Computed values

## Bi3SbTe6 [Pm], ultrathin sheet, 1-layer
PBE+D3(BJ) results
IP: 5.23 eV

## Hg2ZnTe3 [Imm2], (010) surface, 13.8 Å film
DFT (PBE) results
IP: 4.99 eV

## LaY3P4 (100) surface [I4/mmm], t_film = 11.6 Å
DFT (PBE) results
IP: 3.93 eV

## AgGaSeTe (010) surface [Cc], t_film = 8.6 Å
HSE06@PBE results
IP: 5.88 eV

## gallium arsenide (110) surface, t_film = 22.0 Å
DFT (PBEsol) results
IP: 4.92 eV
observed: ionisation energy 5.47 eV (single crystal, (110) face, cleaved surface, photoelectric yield spectra)

## Hg4ZnSe5 (11-20) surface [R3m], t_film = 8.5 Å
r2SCAN+D3(BJ) results
IP: 5.59 eV

## GaAlNP (11-20) surface [R3m], t_film = 7.1 Å
DFT-LDA results
IP: 5.48 eV

## boron phosphide, ultrathin sheet
DFT-LDA results
IP: 5.26 eV

## stishovite (silica) [P42/mnm], (110) face, t_film = 12.0 Å
PBE+D3 results
IP: 7.99 eV
observed: SiO2 (amorphous): ionisation energy 9.4 eV

## Na3BiO4 (100) surface [I-42m], t_film = 13.1 Å
DFT (r2SCAN) results
IP: 6.09 eV

## SiGe (11-20) surface [P-3m1], 4.0-Å-thick slab passivated with hydrogen
hybrid DFT (HSE06) results
IP: 5.96 eV

## magnesium oxide (001) surface, t_film = 12.7 Å
HSEsol results
IP: 6.45 eV
observed: MgO (Fm-3m): ionisation energy 6.7 eV (MIES)

## PbSn3O4 [Amm2], ultrathin sheet, 2-layer-thick film
r2SCAN+rVV10 results
remark: doubtful
IP: 5.26 eV

## rhombohedral molybdenum disulfide, ultrathin sheet, 1-layer
HSE06@PBE results
IP: 6.03 eV
observed: MoS2 (2H monolayer, P63/mmc): ionisation energy 6.02 eV (monolayer, UPS)

## carbon (110) surface [Fd-3m], 6.3-Å-thick slab passivated with hydrogen
PBE+D3(BJ) results
IP: 3.32 eV

## zinc-blende CuCl [F-43m], (110) surface, 5.6 Å film
DFT (PBEsol) results
IP: 5.35 eV

## Cs2TiCl4Br2 (110) surface [Imm2], t_film = 18.0 Å
hybrid DFT (HSE06) results
IP: 6.90 eV

## Hf4Se3S5 [Cm], ultrathin sheet, 2-layer-thick film
PBE+D3(BJ) results
IP: 5.85 eV

## Ga3Al2As3Sb2 (11-20) surface [R3m], t_film = 6.2 Å
DFT (PBEsol) results
IP: 4.97 eV

## InGa3Se4 [Cm], ultrathin sheet, 1-layer
DFT-LDA results
remark: doubtful
IP: 5.77 eV

## WSSe, ultrathin sheet
HSE06@PBE results
remark: doubtful
IP: 5.95 eV

## Cd3HgTe4 [Cm], (010) surface, 11.5 Å film
DFT (PBEsol) results
IP: 5.23 eV

## WSeTe [P-3m1], ultrathin sheet, 2-layer-thick film
HSE06@PBE results
remark: doubtful
IP: 5.47 eV

## CuPt-ordered Ga2PAs (11-20) surface, t_film = 5.9 Å
SCAN results
IP: 5.40 eV